Crystal  Space group  Case  Theory  Remark  Result  observed
Pt₆CoSi₇  P4/mmm  -  MACE-MPA-0 (machine-learned potential)  doubtful: it relaxed to a cell whose proportions differ from the given one's by over 8%; without LO-TO splitting  top zone-centre optical mode 332 cm^-1  -
Mo2VReTe8  Imm2  +1% biaxial strain in the (010) plane  PBEsol+DMFT  -  computed band gap 0.36 eV  -
Cd₂GeSe₄  Ama2  -  M06-SX  doubtful: it includes the strain energy of another functional's geometry  energy relative to the ordered I-42m structure 113.3 meV per atom  -
CoSn₂  Fddd  -  DFT-PBEsol  -  average DOS within approximately ±0.4 eV of the Fermi level 0.585 states/eV per atom  -
Ta₃O₈  Pmma  -1.5% uniaxial deformation along [010]  hybrid DFT (HSE06)  -  average DOS within approximately ±0.4 eV of the Fermi level 0.290 states/eV per atom; ΔE vs. the undeformed cell 5.087 meV per atom; uniaxial normal stress (compression negative) -8.096 GPa  -
TiZrVTe₆  Cm  using the HfZrVTe₆ cell parameters  PBEsol+DMFT  -  maximum PM-phase persistent d-shell moment 1.871 μ_B; max. d-shell μ_inst 2.445 μ_B; quasiparticle mass renormalization 2.619  -
Li₇Al  P-1  -  HISS  -  Debye temperature from elastic wave velocities 425.6 K  -
Nb₂AlN  P6₃/mmc  -  r2SCAN+SOC  -  computed band gap 0.00 eV  -
Na₄HgP₂  R-3m  -0.75% uniaxial deformation along [0001]  PBEsol+D3(BJ)  doubtful  electron effective mass 0.22 m0  -
Na2PtC6N6  P-31m  +1.5% biaxial strain in the (0001) plane, other dimensions held  DFT (r2SCAN)  doubtful  directional harmonic mean hole mass ⟨1/mh*⟩⁻¹ 3.211 m0  -
Mn₂Fe₃Co₂Ni₃  P4/mmm  -  hybrid DFT (HSE06)  -  average DOS within approximately ±0.2 eV of the Fermi level 0.368 states/eV per atom; spin polarisation in the vicinity of the Fermi level -45.07 %; maximum spin magnetic moment on a single atom 3.679 μ_B  -
Ba₂CaTe₃  P-3m1  -  DFT-PBEsol  -  bulk modulus 35 GPa  -
Fe₈Au  Immm  ferromagnetic (001) planes stacked antiferromagnetically  HSE03  doubtful: the cells may differ in a second way, such as a distortion that only some of them made, so their differences needn't come from the stated change  average DOS within approximately ±0.4 eV of the Fermi level 0.646 states/eV per atom; maximum spin magnetic moment on a single atom 2.994 μ_B  -
CrTa4VB6  P2/m  -  HSE12s  -  V/N 11.0 A^3/atom  -
Sr₄BaO₅  I4/m  -  MVS  -  computed minimum direct energy gap 3.139 eV  -
Sc₅TiZn₆  Immm  -  MACE-MPA-0 (machine-learned potential)  without LO-TO splitting  top zone-centre optical mode 206 cm^-1  -
Au₃Cd  I4/mmm  +2% uniaxial deformation along [110]  DFT-PBEsol  -  average DOS within approximately ±0.2 eV of the Fermi level 0.289 states/eV per atom; average Fermi velocity 13.02 10⁵ m/s; ΔE vs. the undeformed cell 1.636 meV per atom; uniaxial normal stress (compression negative) 1.154 GPa  -
C₃H₅NSe₂  P-1  -  HSE06+D3(BJ)  -  V/N 12.7 A^3/atom  -
Au₆ZnGa  P-6m2  -  hybrid DFT (HSE06)  doubtful: it includes the strain energy of another functional's geometry  formation enthalpy -0.11 eV per atom  -
NiSn₂  I4/mcm  -  DFT-PBEsol  -  computed band gap 0.00 eV  -
La₂AsTe  P6₃/mmc  -  hybrid DFT (HSE06)  without LO-TO splitting  top zone-centre optical mode 177 cm^-1  -
Hf4Mn  I4/m  -  DFT (LDA)  doubtful: it includes the strain energy of another functional's geometry  formation enthalpy -0.03 eV per atom  -
Ga₂BiSb  P-4m2  P-4m2 ordering, 33% unlike pairs  ωB97X  doubtful: it includes the strain energy of another functional's geometry  E_rel (reference: P-4m2 ordering, 17% unlike pairs) -6.042 meV per atom  -
C₂H₂N₆O₄  P2₁/c  external pressure of 2 GPa  r2SCAN+rVV10  doubtful  directional harmonic mean hole mass ⟨1/mh*⟩⁻¹ 4.949 m0  -
Zn₃Sn₂Se₂Te₃  C2/m  -  hybrid DFT (HSE06)  -  computed band gap 0.00 eV  -
Ti₂CoPt₂Si₄  P-3m1  -  DFT (r2SCAN)  -  elastic tensor component C33 244.8 GPa; elastic tensor component C44 40.19 GPa; νH 0.361; longitudinal sound speed in the polycrystalline material 5.565 km s⁻¹; S-wave velocity of the polycrystalline material 2.594 km s⁻¹; Debye temperature from elastic wave velocities 348.4 K  -
AgSbTe₂  Cmmm  -  DFT (r2SCAN)  -  V/N 27.9 A^3/atom  AgSbTe2 (P4/mmm): volume = 27.91 Å³/atom (293 K, diffraction)
alpha-Na₂CO₃  -  -1.5% isotropic strain within the (0001) plane  DFT (LDA)  -  ΔE vs. the undeformed cell 2.535 meV per atom; average in-plane stress (tensile positive) -2.401 GPa  -
TiAu₄  Pnma  +1.5% isotropic strain within the (001) plane  DFT (LDA)  -  average DOS within approximately ±0.4 eV of the Fermi level 0.472 states/eV per atom  -
TiMoTaC3  P3m1  -1% uniaxial strain along [0001]  HSEsol  -  average DOS within approximately ±0.2 eV of the Fermi level 0.268 states/eV per atom  -
C₄H₃F₂N  Pbca  external pressure of 2 GPa  DFT (LDA)  -  V/N 8.5 A^3/atom  C4H3F2N (Pbca) at ambient pressure: volume = 10.40 Å³/atom (120 K, diffraction)
ZrSe₂O₆  P-3m1  -  HSE06+D3  doubtful: it relaxed to a cell whose proportions differ from the given one's by over 8%  computed minimum direct energy gap 5.612 eV  -